Computed values

Calculations on M'-O4TaY in P2/c ((010) in-plane biaxial strain of -0.5%) with r²SCAN yield a unit-cell edge length a of 5.090 Å, a lattice parameter b of 5.486 Å, a lattice parameter c of 5.279 Å, a density of 7.571 g cm⁻³, an average distance from each atom to its closest neighbor of 1.970 Å and a distance from tantalum to the closest atom in its first coordination shell of 1.866 Å. When O4TaY (M' monoclinic, P2/c) is measured, the density is 7.55 g/cm³ (lightly doped phosphor). When O4TaY (P2/c) is measured, a = 5.109, c = 5.296 Å (powder, synchrotron X-ray diffraction, on the paper's own axes).

With HSE, we obtain for high-temperature hexagonal Al2BaO4 (uniaxial [1-100] strain of +0.75%) a unit-cell edge length a of 5.234 Å, a lattice parameter c of 8.877 Å, a density of 4.048 g cm⁻³, an average distance from each atom to its closest neighbor of 1.909 Å, a distance from barium to the closest atom in its first coordination shell of 2.889 Å and a longest Ba bond length in the first coordination shell of 3.030 Å. Experimentally, unstrained Al2BaO4 (H2_8, P6322) has a = 5.22, c = 8.78 Å. Experimentally, unstrained Al2BaO4 (P63) has a density of 3.99 g/cm³.

With r²SCAN, we obtain for calcium zinc tungsten oxide (CaZn2WO6) in R3 a unit-cell edge length a of 5.374 Å, a lattice parameter c of 14.25 Å, a density of 6.301 g cm⁻³, an average distance from each atom to its closest neighbor of 1.930 Å and an average distance from Zn to its 3 nearest neighbors of 1.973 Å.

Calculations on HfZr5Rh4Cu2 intermetallic in I4mm ((110) in-plane biaxial strain of +3%) with r²SCAN yield a unit-cell edge length a of 4.633 Å, a lattice parameter c of 19.81 Å, a density of 9.190 g cm⁻³, an average distance from each atom to its closest neighbor of 2.821 Å, a distance from copper to the closest atom in its first coordination shell of 2.792 Å and a longest Cu bond length in the first coordination shell of 3.412 Å.